Simulation summary

When Ca2Pb3SnSb2 (space group No. 115) (shear strain of +1.5% between the [110] and [001] directions) is calculated with PBE, the density of states within about 0.2 eV of the Fermi energy is 0.567 states/eV per atom, the E_strained − E_unstrained is 0.163 meV atom⁻¹ and the shear stress is 0.166 GPa. We ran PBEsol on Ga2AsCl (space group No. 31) ((001) biaxial strain, ε_∥ = +2%, ε_⊥ = 0) and found that its calculated minimum direct energy gap is 0.740 eV. We ran PBEsol on diamond-cubic germanium and found that its density of states within about 0.2 eV of the Fermi energy is 0.018 states/eV per atom, its Voigt–Reuss–Hill shear modulus is 47.89 GPa, its Hill-averaged Young's modulus is 116.3 GPa, its second-order elastic constant C11 is 115.0 GPa, its second-order elastic constant C12 is 44.22 GPa and its second-order elastic constant C44 is 58.65 GPa. Experimentally, Ge (Fd-3m) has a shear modulus of 56.4 GPa (treated as isotropic solid), a Young's modulus of 130 GPa, a C11 of 128.9 GPa (single crystal, 298 K), a C12 of 48.26 GPa (diamond, single crystal, 298 K, adiabatic) and a C44 of 68.3 GPa (single crystal, 300 K). We ran PET-OMat-S (machine-learned potential) on AuCu5Cl6 (space group No. 146) (remark: without LO-TO splitting) and found that its ω_max(Γ) is 267 1/cm. When C14 Laves phase NbFe2 (space group No. 194) is calculated with PBE, the density of states within about 0.4 eV of the Fermi energy is 1.375 states/eV per atom, the spin polarization near the Fermi level is -5.65 % and the maximum spin magnetic moment on a single atom is 1.490 Bohr magnetons. When 2H-silver nickelate (space group No. 194) is calculated with r2SCAN, the density of states within about 0.2 eV of the Fermi energy is 0.408 states/eV per atom, the spin polarization near the Fermi level is 100 % and the maximum spin magnetic moment on a single atom is 0.960 Bohr magnetons. When AgNiO2 (2H hexagonal, charge-ordered sqrt3 x sqrt3 cell, P6322) is measured, the ordered moment is 1.522 μB (for Ni, 4 K, neutron powder diffraction). When Mn2PF (space group No. 166) (keeping the Ni2PF lattice) is calculated with PBEsol, the density of states within about 0.2 eV of the Fermi energy is 0.892 states/eV per atom, the average v_F is 1.983 10⁵ m/s, the spin polarization near the Fermi level is -40.29 % and the maximum spin magnetic moment on a single atom is 2.589 Bohr magnetons. When ZrCrN2 (space group No. 187) is calculated with PBEsol (remark: not the ground state), the magnetization M is 0.67 μ_B/atom. We ran PBE on HgZnSn2O6 (space group No. 146) (biaxially strained by +2.4% in the (0001) plane) and found that its perpendicular strain ε_⊥ along the (0001) normal is -2.069 %. When 1T-tantalum diselenide (biaxially strained by -1% in the (0001) plane) is calculated with PBE+D3(BJ), the density of states within about 0.2 eV of the Fermi energy is 0.464 states/eV per atom, the average v_F is 6.034 10⁵ m/s, the E_strained − E_unstrained is 2.227 meV atom⁻¹ and the mean biaxial stress (tension positive) is -1.692 GPa. We ran PET-OMAD-S (machine-learned potential) on cubic strontium titanate (space group No. 221) (biaxially strained by -2% in the (001) plane) and found that its atomic volume is 11.4 Å^3/atom. As measured, unstrained SrTiO3 (Pm-3m) has a volume of 11.91 Å³/atom (diffraction). When ordered Ge0.125Si0.875 (space group No. 160) is calculated with GFN1-xTB (tight binding), the atomic volume is 22.2 Å^3/atom. When MgZnO2 (space group Pmmn) is calculated with MACE-MPA-0 (machine-learned potential), the E_form is -2.14 eV/atom. We ran vdW-DF2 on rutile hafnium oxide and found that its E_form is -3.86 eV/atom. Measurements on HfO2 (phase not stated) find a formation enthalpy of -271.5 kcal/mol, or -3.924 eV/atom (298 K). We ran PBE on Sr2MoReO6 (space group No. 225) (remark: doubtful: it includes the strain energy of another functional's geometry) and found that its E_form is -2.20 eV/atom. We ran PBE on In6AlAs4Sb3 (space group R3m) (+2% biaxial strain in the (0001) plane, other dimensions held) and found that its average distance from each atom to its closest neighbor is 2.723 angstrom, its smallest first-neighbour distance of arsenic is 2.690 angstrom and its longest center-to-vertex distance in the As coordination polyhedron is 2.763 angstrom. We ran PBE+D3(BJ) on ordered Rb0.75Li0.25Ge (space group No. 62) (keeping the K3LiGe4 lattice) and found that its calculated VBM–CBM gap is 1.14 eV. We ran PBEsol on Ba4Zr3SnO12 (space group No. 123) ((001) biaxial strain, ε_∥ = +2%, ε_⊥ = 0) and found that its calculated VBM–CBM gap is 2.54 eV. When CuBiS3 (space group No. 167) (under 6 GPa) is calculated with PBE (remark: doubtful), the density of states within about 0.2 eV of the Fermi energy is 0.361 states/eV per atom. We ran PET-OMat-S (machine-learned potential) on rock-salt titanium nitride (biaxially strained by +1.5% in the (001) plane) and found that its atomic volume is 9.8 Å^3/atom. In the lab, unstrained TiN (Fm-3m) shows a volume of 9.51 Å³/atom (diffraction). We ran PBE+D3(BJ) on hafnium diselenide (HfSe2) (space group No. 205) and found that its Voigt–Reuss–Hill shear modulus is 32.38 GPa, its Hill-averaged Young's modulus is 87.01 GPa and its relative energy (octahedral 1T polymorph taken as zero) is 290.6 meV atom⁻¹. When Pb2SeCTe5 (space group No. 156) is calculated with rev-vdW-DF2, the atomic volume is 28.7 Å^3/atom. When aluminum phosphate (AlPO4) (space group No. 82) is calculated with r2SCAN (remark: without LO-TO splitting), the ω_max(Γ) is 1117 1/cm. When Na2LiSc3S6 (space group No. 10) is calculated with HSE06, the calculated VBM–CBM gap is 0.97 eV. We ran PBE on ordered Sn0.1Si0.9 (space group No. 8) and found that its atomic volume is 21.8 Å^3/atom. We ran PBE on Pd3Ag3Sn2 (space group Pmm2) and found that its E_form is -0.24 eV/atom. When HfZr2Ta3N6 (space group Pmm2) (-1% biaxial strain in the (010) plane) is calculated with PBE, the longest center-to-vertex distance in the Ta coordination polyhedron is 2.257 angstrom and the perpendicular strain ε_⊥ along the (010) normal is 0.418 %. When La3ScO6 (space group No. 6) is calculated with vdW-DF (remark: doubtful: it includes the strain energy of another functional's geometry), the E_form is -3.78 eV/atom. We ran LDA on Zr2Se3Te (space group Cm) (+1% biaxial strain in the (100) plane) and found that its atomic volume is 25.6 Å^3/atom. When Ti3Co3Ge2Si (space group No. 174) (biaxially strained by -1.5% in the (10-10) plane) is calculated with PBEsol, the atomic volume is 12.9 Å^3/atom. We ran PBEsol on BaSn5 (space group No. 191) and found that its lowest Γ-point phonon frequency excluding acoustic modes (imaginary reported as negative) is 34.65 1/cm. When ZrBeSi (space group No. 194) (biaxially strained by -0.75% in the (10-10) plane) is calculated with WC, the E_strained − E_unstrained is 1.646 meV atom⁻¹ and the mean biaxial stress (tension positive) is -2.363 GPa.